First-principles data

When intermetallic ZrCuAl2 (R-3m, No. 166) is calculated with r²SCAN, the average volume per atom is 16.0 A^3/atom.

When YHf4Ga4As (yttrium hafnium gallium arsenide) (Pmmn, No. 59) is calculated with r²SCAN, the average volume per atom is 19.7 A^3/atom.

We ran r2SCAN+rVV10 on KCaCl3 (R3c) and found that its average volume per atom is 28.9 A^3/atom.

When MoO2Cl2 (Fmm2, No. 42) is calculated with GGA-PBE, the average volume per atom is 24.4 A^3/atom.

When Tl2PdBr4 (thallium palladium bromide) (Pmma, No. 51) is calculated with r2SCAN+rVV10, the average volume per atom is 29.1 A^3/atom.

When Bi2UO6 (bismuth uranium oxide) (P-3m1, No. 164) is calculated with r²SCAN, the average volume per atom is 13.9 A^3/atom.

When HfP2 (hafnium phosphide) (Pnma, No. 62) is calculated with r2SCAN+rVV10, the average volume per atom is 16.3 A^3/atom.

When Pb(AsF6)F2 (C2/m) is calculated with r2SCAN+rVV10, the average volume per atom is 14.8 A^3/atom.

When intermetallic ScMg3 (Fm-3m, No. 225) is calculated with r²SCAN, the average volume per atom is 22.4 A^3/atom.

When Y2ZnTiO6 (Pmmn) is calculated with r2SCAN+U, the average volume per atom is 12.8 A^3/atom.

We ran GGA-PBE on intermetallic NiPt2Zn (I4/mmm, No. 139) and found that its average volume per atom is 14.0 A^3/atom.

When γ-KNO3 is calculated with GGA-PBE, the average volume per atom is 16.8 A^3/atom. Experiment gives KNO3 (R3m) a volume of 15.04 Å³/atom (123 K, diffraction).